Calculated properties

compound, space group, case, method, remark, result, measured
β-InSe, P63/mmc, "Au on the Se site, 1-in-16 replacement", r²SCAN+D3(BJ), "doubtful: the moment doesn't fit the electron count, so bands are partly filled on this k-mesh", computed maximum bandgap in the neighbourhood of the Fermi energy 0.710 eV; computed E_gap (HOMO-LUMO) 0.000 eV, "InSe (P63/mmc): band gap 1.34 eV (as the energy of the lowest free exciton, at 17 K, by optical absorption, on a single crystal)"
MgRhRuZr, F-43m, -, PBEsol+DMFT, -, largest long-lived d-shell local moment in the paramagnetic state 0.052 μB; largest instantaneous d-shell moment m_inst 1.394 μB, -
AgAl3Mn2, P4/mmm, "(101) surface plane, film 10.7 angstroms in thickness", DFT-HSE06, -, magnetic moment per atom 1.20 μB/atom, -
MgPd2Sb, Fm-3m, "(110) surface plane, film 11.4 angstroms in thickness", DFT-HSE06, -, electron work function 4.32 eV, -
MgMn5Se6, P-62m, -, v2-sregTM, -, maximum local spin moment 4.417 μB, -
CaLa2Ag6, P6/mmm, -, DFT-r2SCAN, -, unit-cell parameter a 8.284 Å; c lattice constant 3.683 Å, -
Cd2HgSe2Te, Cm, -, DFT-r2SCAN, -, direction-averaged hole mass mh (harmonic mean) 0.117 m₀, -
GaPSe4, P-42c, "Sb substituting for Se, 1 in 32", DD-RSH-CAM, -, computed E_gap (HOMO-LUMO) 1.330 eV; total spin magnetic moment of the cell 1 μB; maximum local spin moment 0.174 μB, -
Hf3OZr, P1, "neutral Zr vacancy (13-fold site), 30 atoms per supercell", DFT-r2SCAN, -, electronic DOS in a window of about ±0.4 eV centered on the Fermi energy 0.632 states/eV per atom, -
Co4Fe5Ni, P4/m, "neutral Ni-on-Co antisite defect, pure-element reservoirs, 30-atom supercell", DFT-PBEsol, -, energy of formation 0.28 eV, -
ordered In0.25Ga0.5Al0.25P, P3m1, "(11-20) surface plane, film 9.8 angstroms in thickness", DFT-PBEsol, -, surface energy 0.71 J/m², -
LaRhSr2, Cm, "neutral Rh vacancy, 36 atoms per supercell", DFT-HSE06, -, electronic DOS in a window of about ±0.4 eV centered on the Fermi energy 0.733 states/eV per atom, -
AgAuCaSr, -, "(110) surface slab, thickness t ≈ 8 Å", rev-vdW-DF2, -, electron work function 2.87 eV, -
Ag4Ba2GaZn3, C222, "Pt on the Ag site (site 1 of 3), 1-in-12 replacement", DFT-PBEsol, -, substitutional energy -0.93 eV, -
PdPtSb2, P-3m1, "(10-10) surface plane, film 14.3 angstroms in thickness", v2-sregTM, -, computed band gap 0.00 eV, -
AgCuScY, P4mm, "Li on the Cu site, 1-in-8 replacement", DFT-r2SCAN, -, electronic DOS in a window of about ±0.4 eV centered on the Fermi energy 0.741 states/eV per atom, -